DFT results

Within r2SCAN0, ferroelectric sodium nitrite is found to have a theoretical bandgap energy of 5.55 eV. Experimentally, it has an optical gap of 3.22 eV (77 K, optical absorption onset).